First-principles data

orthorhombic TaRhIrAl (space group Pmmm, No. 47) was studied in r2SCAN, where its DOS within ~0.2 eV of E$_F$ equals 0.635 states/eV per atom, its average v$_F$ equals 4.200 10⁵ m/s, its polycrystalline shear modulus in the Voigt-Reuss-Hill approximation equals 84.47 GPa, its isotropic Young's modulus in the Voigt–Reuss–Hill (VRH) scheme equals 227.7 GPa, its Hill-averaged Poisson ratio equals 0.348 and its polycrystalline longitudinal sound velocity equals 5.090 km s⁻¹.

the titanium gold indium nitride Ti₄AuInN₂ (space group P6̄m2) was studied in HSEsol, where its DOS within ~0.2 eV of E$_F$ equals 0.386 states/eV per atom.

Within OFR2, cubic MgScCu$_4$ (space group F$\bar{4}$3m, No. 216) (+1% axial strain in the [111] direction) is found to have a DOS within ~0.2 eV of E$_F$ of 0.517 states/eV per atom, a strain energy per atom of 0.511 meV atom⁻¹ and an applied uniaxial stress (σ > 0 for tension) of 1.823 GPa.

Within LDA, trigonal ZrMoGeS$_6$ (space group P3m1, No. 156) is found to have a DOS within ~0.2 eV of E$_F$ of 0.218 states/eV per atom.

cubic MgTiRuIr (space group F$\bar{4}$3m, No. 216) (under biaxial strain of +2% in the (111) plane, other dimensions fixed) was studied in r2SCAN, where its DOS within ~0.2 eV of E$_F$ equals 0.669 states/eV per atom, its average v$_F$ equals 4.628 10⁵ m/s, its strain energy per atom equals 15.54 meV atom⁻¹ and its mean in-plane stress σ$_∥$ (positive = tensile) equals 8.150 GPa.

Measurements on unstrained Al (Fm-3m) find a plasma energy of 14.76 eV (Drude parameter), a plasma energy of 14.98 eV, a plasma energy of 15.2 eV (from fit of measured dielectric function to free-electron model, optical) and a product of resistivity and mean free path of 7.6 10⁻¹⁶ Ω m² (single crystal, by Fuchs' model, residual resistivity against thickness). aluminum (-2.4% axial strain in the [111] direction) was studied in r2SCAN, where its DOS within ~0.2 eV of E$_F$ equals 0.345 states/eV per atom, its average v$_F$ equals 15.41 10⁵ m/s, its Drude plasma energy ħω_p averaged over directions equals 12.37 eV, its intraband plasma frequency ω$_p$ (E ∥ ab) equals 12.54 eV, its c-axis unscreened plasma energy equals 12.02 eV and its ρ$_{0λ}$ averaged over transport directions equals 5.418 10⁻¹⁶ Ω m².

trigonal Hf$_2$WC$_3$ (space group P$\bar{3}$m1, No. 164) was studied in PBEsol, where its DOS within ~0.2 eV of E$_F$ equals 0.242 states/eV per atom, its polycrystalline shear modulus in the Voigt-Reuss-Hill approximation equals 211.4 GPa, its isotropic Young's modulus in the Voigt–Reuss–Hill (VRH) scheme equals 512.1 GPa, its elastic stiffness coefficient c$_{11}$ equals 562.8 GPa, its elastic stiffness coefficient c$_{12}$ equals 141.3 GPa and its elastic stiffness coefficient c$_{13}$ equals 177.6 GPa.

Within rev-vdW-DF2, trigonal Sn$_3$Ge$_4$C (space group P3m1, No. 156) (under 6 GPa pressure) is found to have a DOS within ~0.2 eV of E$_F$ of 0.102 states/eV per atom.

HfTiNbSn (space group P4mm) was studied in r2SCAN+SOC, where its DOS within ~0.2 eV of E$_F$ equals 0.660 states/eV per atom and its average v$_F$ equals 3.872 10⁵ m/s.

VP4 (space group C2/m) was studied in HSE06, where its DOS within ~0.2 eV of E$_F$ equals 0.258 states/eV per atom.

Within optB88-vdW, tetragonal Mg$_4$RhCu (space group I422, No. 97) is found to have a DOS within ~0.2 eV of E$_F$ of 0.239 states/eV per atom.

orthorhombic Ca$_2$BiSb$_2$ (space group Immm, No. 71) was studied in optB88-vdW, where its DOS within ~0.2 eV of E$_F$ equals 0.449 states/eV per atom, its polycrystalline shear modulus in the Voigt-Reuss-Hill approximation equals 16.44 GPa, its isotropic Young's modulus in the Voigt–Reuss–Hill (VRH) scheme equals 43.52 GPa, its Hill-averaged Poisson ratio equals 0.323, its polycrystalline longitudinal sound velocity equals 3.348 km s⁻¹ and its shear sound speed (polycrystalline) equals 1.710 km s⁻¹.

Within AM05, rhombohedral In$_2$Ga$_2$N$_3$Sb (space group R3m, No. 160) (under 16 GPa pressure) (remark: doubtful) is found to have a DOS within ~0.2 eV of E$_F$ of 0.272 states/eV per atom.

rhombohedral La$_3$FeBi (space group R3m, No. 160) (-2% isotropic strain within the (0001) plane) was studied in r2SCAN, where its DOS within ~0.2 eV of E$_F$ equals 0.795 states/eV per atom, its strain energy per atom equals 8.696 meV atom⁻¹ and its mean in-plane stress σ$_∥$ (positive = tensile) equals -2.409 GPa.

Within LDA, trigonal Cd$_2$OTe (space group P3m1, No. 156) (under 1 GPa pressure) is found to have a DOS within ~0.2 eV of E$_F$ of 0.264 states/eV per atom and an average v$_F$ of 3.817 10⁵ m/s.

Within HSE06, trigonal Au$_2$AgSn$_2$ (space group P$\bar{3}$m1, No. 164) (lattice fixed to that of Pd$_2$AgSn$_2$) (remark: doubtful) is found to have a DOS within ~0.2 eV of E$_F$ of 0.313 states/eV per atom.

Within HSE06, tetragonal Pt$_2$PdZn$_4$ (space group I4/mmm, No. 139) is found to have a DOS within ~0.2 eV of E$_F$ of 0.152 states/eV per atom.

trigonal In$_2$AlP$_2$Sb (space group P3m1, No. 156) was studied in r2SCAN+SOC, where its DOS within ~0.2 eV of E$_F$ equals 0.020 states/eV per atom.

Within HISS, tetragonal Zr$_2$RuIn (space group P4/mmm, No. 123) (lattice fixed to that of Zr$_2$FeIn) (remark: doubtful: it relaxed to a cell whose proportions differ from the given one's by over 8%) is found to have a DOS within ~0.2 eV of E$_F$ of 0.741 states/eV per atom and an average v$_F$ of 3.413 10⁵ m/s.

Within r2SCAN+SOC, NbMoSi2 (space group Imm2) (on the lattice of NbMoAs2) is found to have a DOS within ~0.2 eV of E$_F$ of 0.630 states/eV per atom and an average v$_F$ of 3.116 10⁵ m/s.

Within r2SCAN+rVV10, Rh2Ni2Mg3In (space group Fmmm) (-3% biaxial strain in the (100) plane) is found to have a DOS within ~0.2 eV of E$_F$ of 0.279 states/eV per atom, a strain energy per atom of 15.66 meV atom⁻¹ and a mean in-plane stress σ$_∥$ (positive = tensile) of -5.602 GPa.

tetragonal cuprous fluoride (space group I4/mmm, No. 139) was studied in r2SCAN+rVV10, where its DOS within ~0.2 eV of E$_F$ equals 0.460 states/eV per atom, its average v$_F$ equals 1.980 10⁵ m/s, its spin polarization near the Fermi level equals -59.27 % and its maximum atom-resolved spin moment equals 0.073 μ_B.

cubic bismuth monotelluride (space group Fm$\bar{3}$m, No. 225) was studied in HSE06, where its DOS within ~0.2 eV of E$_F$ equals 0.743 states/eV per atom and its average v$_F$ equals 12.97 10⁵ m/s.

In experiments on unstrained SrFeO3 (cubic perovskite, Pm-3m), the ordered moment is 2.7 μB (for Fe, spiral order, near-stoichiometric oxygen). Within PBEsol, perovskite strontium ferrate(IV) (+1.5% isotropic strain within the (110) plane) is found to have a DOS within ~0.2 eV of E$_F$ of 0.223 states/eV per atom, a spin polarization near the Fermi level of -28.47 %, a maximum atom-resolved spin moment of 2.740 μ_B, a strain energy per atom of 5.290 meV atom⁻¹ and a mean in-plane stress σ$_∥$ (positive = tensile) of 5.127 GPa.